Compound	Symmetry	Case	Method	Remark	Result	measured
L12 AlCu3	-	-	DFT-PBE	-	formation energy -0.18 eV/atom	AlCu3 (phase not stated): formation enthalpy = -16.8 kcal/mol (298 K)
Al3PAs2(100)	I-4m2	8.0 Å thick layer	HSE06@PBE	-	ionization potential 5.88 eV	-
MgHf2O5(001)	Cmcm	15.5 Å thick layer	rSCAN	-	electron affinity 1.54 eV	-
MnB2	P6/mmm	neutral Mn vacancy, 24-atom cell, Mn-rich	SevenNet-0 (machine-learned potential)	not the ground state	formation energy 1.11 eV	-
GeSb2Se4	R3m	2D slab, 1L nanosheet	rev-vdW-DF2	-	formation energy -0.20 eV/atom	-
WMoSeSTe2	-	sheet	DFT-PBEsol	-	electron effective mass 0.54 m_e	-
MgHgZnTe3(11-20)	P3m1	4.5 Å thick layer	DFT-HSE06	-	electron affinity 3.05 eV	-
A-gadolinium oxide	-	-	rigid-ion Morse (force field)	-	volume 14.9 Å³/atom	Gd2O3 (Ia-3): volume = 15.80 Å³/atom (293 K, diffraction)
niggliite (PtSn)	-	-	DFT-PBEsol	-	density of states within about 0.2 eV of the Fermi level 0.366 states/eV per atom; mean Fermi velocity 9.674 10⁵ m/s	-
AuIn2Sn2	Aea2	-	PET-OMat-S (machine-learned potential)	-	shear modulus (Hill average) 11.97 GPa; Young's modulus (Hill average) 33.13 GPa; Poisson's ratio (Hill average) 0.384	-
BN	P-6m2	sheet, 4 layers	rVV10	doubtful	electron affinity 1.57 eV	BN (cubic, F-43m): electron affinity = -0.3 eV
TaWS4	Pmma	-	r²SCAN+SOC	-	calculated band gap 0.00 eV	-
Zr4Se4TeS3	-	2D slab	HSEsol	doubtful	ionization potential 6.03 eV	-
Na3SbO3	I-43m	neutral Sb vacancy, 28-atom supercell	DFT-PBEsol	-	net spin moment of the cell 3 μB; largest spin moment on one atom 0.669 μB	-
CrBr2 (chromium(II) bromide)	C2/m	-	r²SCAN+rVV10	not the ground state	volume 26.7 Å³/atom	-
half-Heusler TiPtSn	F-43m	-	vdW-DF-cx	-	calculated widest gap near the Fermi level 0.825 eV; calculated gap between filled and empty levels 0.825 eV	-
In3GaTe4	P-1	-	rev-vdW-DF2	doubtful: it includes the strain energy of another functional's geometry	formation energy -0.27 eV/atom	-
Ca3ZnCu2O6	P2/m	N incorporated on the O sublattice (site 3 of 4), 8.33% N-doped	DFT-r2SCAN	-	density of states within about 0.4 eV of the Fermi level 0.248 states/eV per atom	-
Li2LuIn(110)	Fm-3m	9.6 Å thick layer	DFT-PBEsol	-	density of states within about 0.2 eV of the Fermi level 0.649 states/eV per atom	-
Sn4SiGe3	Cm	-	DFT-PBE	-	volume 29.4 Å³/atom	-
hawleyite (cadmium sulfide)	-	(110)-oriented surface, 12.6 Å thick layer	PBE+D3(BJ)	doubtful: it includes the strain energy of another functional's geometry	surface energy 0.54 J/m2	-
Y2ScInAlN5	Imm2	-	DFT-PBEsol	-	hole mass (harmonic mean over directions) 0.448 m_e	-
MoReS2Se2	P21/m	2D slab, 1L nanosheet	PBE+D3(BJ)	-	work function 4.35 eV	-
Ir (iridium)	-	neutral H interstitial, 36-atom supercell	DFT-r2SCAN	-	largest shift of a host atom 0.044 Å	-